DFT results

Formula  Space group  System  Method  Remark  Maximum zone-center phonon frequency (no LO-TO splitting) [cm-1]  measured
CoPtCu2  Pmmm, no. 47  -  SevenNet-0 (machine-learned potential)  doubtful: it relaxed to a cell whose proportions differ from the given one's by over 8%; without LO-TO splitting  222  -
1T-SnSe2  P-3m1, no. 164  -  PET-OMAD-S+D3(BJ) (machine-learned potential)  without LO-TO splitting  232  -
ordered Sn0.5Ge0.5Se  R3m, no. 160  -  rev-vdW-DF2  without LO-TO splitting  170  -
InN  F-43m, no. 216  -1.5% equibiaxial strain in (001)  GGA-PBE  without LO-TO splitting  448  InN (F-43m): highest zone-centre phonon = 457 cm⁻¹ (film, Raman scattering)
In4PAs2Sb  Amm2  -  GGA-PBE  without LO-TO splitting  275  -
TaNb2VO10  Amm2, no. 38  -  PET-OMat-S+D3(BJ) (machine-learned potential)  without LO-TO splitting  967  -
Hf  P6/mmm  -  GGA-PBEsol  without LO-TO splitting  118  -
TiTaRu2  Fm-3m, no. 225  -  revPBE  without LO-TO splitting  214  -
HfZr3N4  R-3m  -  PET-OMat-S (machine-learned potential)  without LO-TO splitting  511  -
Ag2LiScCl6  Fm-3m, no. 225  -  GGA-PBE  without LO-TO splitting  325  -
BaHCl  P63/mmc, no. 194  -  PET-OMAD-S (machine-learned potential)  without LO-TO splitting  907  -
fluorite-type PtSn2  Fm-3m, no. 225  -  MACE-MPA-0 (machine-learned potential)  without LO-TO splitting  124  -